Calculated properties

Na2Cd3SnO6 [P3_112] | r2SCAN meta-GGA | energy of formation -1.6 eV per atom
GeSeS [Cc] | r2SCAN meta-GGA | theoretical band gap 2.2 eV
BaBiFeTiO6 [Pmc2_1] | r2SCAN+U | net moment 0.0 μB per atom
LaZn2 [Imma] | r2SCAN meta-GGA | volume 22 Å³ per atom [experiment: volume = 23.00 Å³/atom (diffraction)]
Hf2ZrB2C2 [R3m], spin-orbit: if heavy | the Boltzmann equation for a metal (r2SCAN, scaled by Ziman's formula, with PBEsol's spin-orbit correction) | phonon-limited resistivity at 77 K by Ziman's formula in r2SCAN, with any correction for spin-orbit coupling 1.01 μΩ cm
Mg5Ga3 [I4/mcm], (112) surface | r2SCAN meta-GGA | work function 3.8 eV
In6MoO12 [R-3] | r2SCAN meta-GGA | bulk modulus 181 GPa
CdInPS [Pmm2] | r2SCAN meta-GGA | energy of formation -0.5 eV per atom
Y2Co3Al9 [Cmcm] | DFT (PBEsol) | logarithmic mean energy of the phonons that couple 24.0 meV | product of λ and the phonons' mean square energy 230 meV²
Cu37Ga9Si6 [R3m] | r2SCAN meta-GGA | net moment 0.0 μB per atom
Na3MgHgSbO6 [C2] | HSE06 hybrid DFT | theoretical band gap 2.9 eV
Mg3Al4N6 [P-3m1] | r2SCAN meta-GGA | energy of formation -1.2 eV per atom
BaMgHgSb2 [Pnma], temperature: 600, bands: hse06, carriers: electrons, doping: 19 | phonons at Γ and the response to a field (r2SCAN+rVV10) | static permittivity, as AMSET was given it 30.1 | polar phonon's effective energy 11 meV
Na3Li2Ge3 [P6_3/mcm] | r2SCAN meta-GGA | volume 20 Å³ per atom
SrCaHgAs2 [Cmc2_1], temperature: 300 | Boltzmann equation in PET-MAD, on a structure that the potential relaxed and DFT didn't | share of the lattice thermal conductivity that is tunnelling between modes at 300 K by the Boltzmann equation in a learned potential 13.53 % | share of the heat-carrying phonons' scattering that is by four-phonon collisions at 300 K by the Boltzmann equation in a learned potential 10.8 % | free path beyond which half of the heat is carried at 300 K by the Boltzmann equation in a learned potential 13.5 nm | lattice thermal conductivity along a at 300 K by the Boltzmann equation in a learned potential 1.22 W/(m K) | lattice thermal conductivity along b at 300 K by the Boltzmann equation in a learned potential 0.53 W/(m K) | lattice thermal conductivity along c at 300 K by the Boltzmann equation in a learned potential 0.82 W/(m K)
Sm4Ni10As7 [P-6] | r2SCAN+rVV10 | spin polarisation of the current, negative for the minority spin 0.00 % | ratio of the highest to the middle plasma frequency 2.2
Si3B2C6 [R-3c] | HSE06 hybrid DFT | energy of formation 0.3 eV per atom
Pb3CuSbSe5 [P3m1] | HSE06 hybrid DFT | net moment 0.0 μB per atom
MgSc2O4 [Fd-3m] | r2SCAN meta-GGA | lattice thermal conductivity in its best direction at 300 K by the Boltzmann equation in r2SCAN 23.13 W/(m K) | rise in the lattice thermal conductivity in r2SCAN at 300 K with one isotope of each element 0.8 %
MgNb2O4 [Pnnm], gap: G0W0, wavelength: 1550, thickness: 500 | an independent-particle absorption spectrum (r2SCAN, shifted to G0W0's gap) | theoretical height of the onset of absorption above the band gap 0.10 eV | refractive index at 1550 nm 2.81 | birefringence at 1550 nm 1.006
Ti2NbB6 [P6/mmm], spin-orbit: if heavy | r2SCAN meta-GGA | phonon-limited resistivity at 300 K along the best direction in r2SCAN, with any correction for spin-orbit coupling 6.70 μΩ cm | ratio of the highest to the lowest resistivity by direction in r2SCAN, with any correction for spin-orbit coupling 1.10 | phonon-limited resistivity at 77 K by Ziman's formula 0.29 μΩ cm | rise of the phonon-limited resistivity with temperature at 300 K in r2SCAN, with any correction for spin-orbit coupling 0.513 % per K | Drude lifetime of the electrons at 300 K in r2SCAN, with any correction for spin-orbit coupling 20.2 fs | plasma energy in r2SCAN, with any correction for spin-orbit coupling 5.92 eV
Cu3BSe4 [I-42m] | r2SCAN meta-GGA | resistivity at 300 K of a square wire 8 nm wide in r2SCAN, with any correction for spin-orbit coupling 51.6 μΩ cm | Drude lifetime of the electrons at 300 K in r2SCAN, with any correction for spin-orbit coupling 15.7 fs | phonon-limited resistivity at 77 K by Ziman's formula 5.37 μΩ cm | plasma energy in r2SCAN, with any correction for spin-orbit coupling 3.10 eV | rise of the phonon-limited resistivity with temperature at 300 K in r2SCAN, with any correction for spin-orbit coupling 0.374 % per K | ratio of the highest to the lowest resistivity by direction in r2SCAN, with any correction for spin-orbit coupling 1.31
Tb12CuAl4 [Im-3m] | r2SCAN meta-GGA | volume 27 Å³ per atom
HoNiZnSi2 [I-4m2], (112) surface, NSP calculation | r2SCAN meta-GGA | work function 4.5 eV
germanium ditelluride (GeTe2) [P2_1/c], temperature: 300 | Boltzmann equation in PET-MAD, on a structure that the potential relaxed and DFT didn't | share of the lattice thermal conductivity that is tunnelling between modes at 300 K by the Boltzmann equation in a learned potential 21.68 % | share of the heat-carrying phonons' scattering that is by four-phonon collisions at 300 K by the Boltzmann equation in a learned potential 10.9 % | free path beyond which half of the heat is carried at 300 K by the Boltzmann equation in a learned potential 13.2 nm | lattice thermal conductivity along a at 300 K by the Boltzmann equation in a learned potential 0.56 W/(m K) | lattice thermal conductivity along b at 300 K by the Boltzmann equation in a learned potential 0.32 W/(m K) | lattice thermal conductivity along c at 300 K by the Boltzmann equation in a learned potential 0.50 W/(m K)
CuSi2 [Fm-3m], (211) surface | r2SCAN meta-GGA | surface energy 0.7 J/m²
ScSbO4 [P2_12_12] | DD-r2SCANH with spin-orbit coupling | theoretical band gap 5.0 eV
MgV2F6 [C2/m], temperature: 300 | Boltzmann equation in PET-OMat, on a structure that the potential relaxed and DFT didn't | mean lattice thermal conductivity at 300 K by the Boltzmann equation in a learned potential 11.78 W/(m K) | lattice thermal conductivity in its best direction at 300 K by the Boltzmann equation in a learned potential 18.91 W/(m K) | lattice thermal conductivity in its worst direction at 300 K by the Boltzmann equation in a learned potential 6.91 W/(m K) | ratio of the best direction's lattice thermal conductivity to the worst's at 300 K by the Boltzmann equation in a learned potential 2.74 | mean lattice thermal conductivity with one isotope of each element at 300 K by the Boltzmann equation in a learned potential 11.81 W/(m K) | mean width of the phonons, as a share of their frequency, at 300 K by the Boltzmann equation in a learned potential 1.53 %
Cu2Ta4O11 [Ama2] | r2SCAN meta-GGA | volume 12 Å³ per atom
Cu4Ge [I4/m], (121) surface | r2SCAN meta-GGA | surface energy 1.2 J/m²
MgBe4S5 [P2_1] | r2SCAN+rVV10 | shear modulus 51 GPa | Young's modulus 128 GPa
ScInGa2S6 [P3_1], (01-11) surface | r2SCAN meta-GGA | surface energy 0.5 J/m²